First-principles data

[PBEsol] InGa2B2Bi5 in R3m, +2.4% biaxial strain in the (0001) plane: average volume per atom = 29.1 Å^3/atom
[r2SCAN] PbCuSbTe3 in P21/m: average volume per atom = 30.5 Å^3/atom
[MACE-MPA-0 (machine-learned potential)] AlSb in F-43m: average volume per atom = 29.9 Å^3/atom [measured: volume 28.86 Å³/atom (diffraction)]
[rVV10] C20H13Br2As in P-1: average volume per atom = 11.5 Å^3/atom